Computed values

| compound | space group | case | observed | method | remark | maximum zone-center phonon frequency (no LO-TO splitting) [cm-1] |
|---|---|---|---|---|---|---|
| GaSbSeTe2 | - | sheet | - | DFT-PBEsol | without LO-TO splitting | 199 |
| orthorhombic NaH2N | - | - | highest zone-centre phonon = 3261 cm⁻¹ (powder, 295 K, Raman spectroscopy) | DFT-PBEsol | without LO-TO splitting | 3351 |
| GaZnAlO4 | R3m | - | - | DFT-PBEsol | without LO-TO splitting | 724 |
| Al3Cu2Ni | P-3m1, #164 | - | - | EAM (force field) | without LO-TO splitting | 275 |
| rock-salt indium(III) nitride | - | under uniaxial strain of -0.8% in the [001] direction | InN (F-43m): highest zone-centre phonon = 457 cm⁻¹ (film, Raman scattering) | GFN1-xTB (tight binding) | without LO-TO splitting | 275 |
| silicon carbide | P6_3/mmc, #194 | at p = 8 GPa | SiC (3-layer polytype, F-43m) at ambient pressure: highest zone-centre phonon = 795 cm⁻¹ (Raman) | rev-vdW-DF2 | without LO-TO splitting | 1041 |
| SnGeO2 | P4/nmm | +4.5% biaxial strain in the (001) plane, other dimensions held | - | r2SCAN+rVV10 | without LO-TO splitting | 509 |
| Si2CGe | P3m1 | - | - | GFN1-xTB (tight binding) | without LO-TO splitting | 650 |